Simulation summary

ZrSnTe (P4/nmm)
functional: LDA
V/N: 23 A^3/atom

LiLaCdP2 (Pmmm), external pressure of 10 GPa
functional: PBEsol
V/N: 17 A^3/atom

Mg2ZnO3 (P-3m1)
functional: r²SCAN
V/N: 11 A^3/atom

AlCd2 (I4/mmm)
functional: AM05
V/N: 20 A^3/atom

Sc2AlN3 (P-3m1)
functional: SevenNet-0 (machine-learned potential)
V/N: 10 A^3/atom

TiHf3C3N (R3m), +0.5% biaxial strain parallel to (0001)
functional: MACE-MPA-0 (machine-learned potential)
V/N: 12 A^3/atom

akimotoite (MgSiO3) (R-3), -2% biaxial strain parallel to (0001)
functional: PET-OMat-S (machine-learned potential)
V/N: 9 A^3/atom
experiment: unstrained MgSiO3 (R-3): volume = 8.75 Å³/atom (diffraction)

CuAlTe2 (P3m1), +0.5% biaxial strain in the (0001) plane
functional: LDA
V/N: 26 A^3/atom

MoPd2NiGe2 (P-4m2), -1.6% biaxial strain parallel to (100)
functional: MACE-MPA-0 (machine-learned potential)
V/N: 15 A^3/atom

HgS (P63mc)
functional: PBEsol
V/N: 26 A^3/atom
experiment: HgS (F-43m): volume = 25.05 Å³/atom (diffraction)

ordered Hf0.5Zr0.5O2 (I-4m2)
functional: PET-OMat-S (machine-learned potential)
V/N: 14 A^3/atom

Si7C (P-43m)
functional: Tersoff (force field)
V/N: 17 A^3/atom

Ga3AlN2P2 (P3m1)
functional: PBEsol
V/N: 15 A^3/atom

CaSi2 (Pnma)
functional: PBEsol
V/N: 22 A^3/atom
experiment: CaSi2 (P-3m1): volume = 22.25 Å³/atom (diffraction)

PbGe4S5 (I4/mmm)
functional: vdW-DF-C09
V/N: 21 A^3/atom

CdZn4Te5 (I-4m2), +1% uniaxial strain along [001]
functional: PET-OMAD-S (machine-learned potential)
V/N: 29 A^3/atom

WVO4 (Pmma)
functional: PBE
V/N: 17 A^3/atom

KCu4As2 (R-3m), -1.5% biaxial strain parallel to (0001)
functional: PBE
V/N: 18 A^3/atom

In2WO6 (P42/mnm), +2% biaxial strain parallel to (001)
functional: PBE
V/N: 13 A^3/atom

HfPd5 (F-43m), external pressure of 10 GPa
functional: PBE
V/N: 16 A^3/atom

A7 Sb, -1% biaxial strain parallel to (0001)
functional: revPBE+D3(BJ)
V/N: 29 A^3/atom
experiment: unstrained Sb (R-3m): volume = 29.96 Å³/atom (4 K, diffraction)

BaSrTiSnO6 (Pmm2)
functional: rigid-ion Morse (force field)
remark: doubtful
V/N: 13 A^3/atom

Ru (Fm-3m)
functional: PBE
V/N: 14 A^3/atom
experiment: Ru (P63/mmc): volume = 13.55 Å³/atom (diffraction)

B2AlAsSb2 (P3m1)
functional: MACE-MPA-0 (machine-learned potential)
V/N: 20 A^3/atom